Task: estimate the optB86b-vdW result for ScTiAl6 in P-6m2.
Answer: theoretical bandgap 0.00 eV

Q: What does PET-OMAD-S (machine-learned potential) give for Sc2CuAl in Amm2 (remark: without LO-TO splitting)?
A: The highest Γ-point phonon frequency is 330 cm^-1.

Q: What does PBEsol+D3(BJ) give for Ga2Al3PBi4 in R3m?
A: The average volume per atom is 28.3 Å³/atom.

Q: What does r2SCAN+D3(BJ) give for TiAs2S6 in R3 (+1.5% biaxial strain in the (0001) plane) (remark: without LO-TO splitting)?
A: The highest Γ-point phonon frequency is 403 cm^-1.

Q: What does r²SCAN give for CrCo4 in I4/m (remark: doubtful)?
A: The N(E) within ~0.4 eV of E_F is 1.015 states/eV per atom, the spin polarization near E_F is -59.28 % and the largest atomic spin magnetic moment is 2.566 Bohr magnetons.

Task: estimate the r²SCAN result for Ti2PdPtGe2 in P-4m2 (remark: doubtful).
Answer: static relative permittivity 23.6

Q: What does LDA give for 1T-SnSe2 in P-3m1?
A: The average volume per atom is 24.6 Å³/atom.
Measurements on it find a volume of 25.74 Å³/atom (diffraction).

Q: What does PBEsol give for MgAg2PbSe4 in I-42m (remark: without LO-TO splitting)?
A: The highest Γ-point phonon frequency is 276 cm^-1.

Q: What does r²SCAN give for Sc4AsSe3 in Cmmm (+2% biaxial strain in the (001) plane)?
A: The lowest optical phonon frequency at Γ (imaginary shown as negative) is 88.80 cm^-1.

Q: What does PBEsol give for LaIrAl3 in I4mm?
A: The incompressibility is 98 GPa.

Q: What does HISS give for ZrAgGa in I4mm?
A: The theoretical bandgap is 0.00 eV.

Task: estimate the r²SCAN result for MoTiSiGe3 in C2 (-1.5% biaxial strain in the (010) plane).
Answer: lowest optical phonon frequency at Γ (imaginary shown as negative) 124.7 cm^-1

Q: What does HSE06 give for KInSTe in Cc (on the lattice of AgInSTe)?
A: The theoretical minimum direct band gap is 2.189 eV.

Q: What does PBEsol give for BaClBr in Pnma?
A: The lowest optical phonon frequency at Γ (imaginary shown as negative) is 18.43 cm^-1, the direction-averaged optical dielectric constant is 3.415 and the directionally averaged long-wavelength refractive index is 1.848.

Task: estimate the r²SCAN result for Li3Sr3P2Sb in P-62m.
Answer: ΔH_f -1.13 eV per atom

Task: estimate the r2SCAN+D3(BJ) result for Mg4Bi2AsPO12 in Amm2.
Answer: direction-averaged optical dielectric constant 3.375 and directionally averaged long-wavelength refractive index 1.837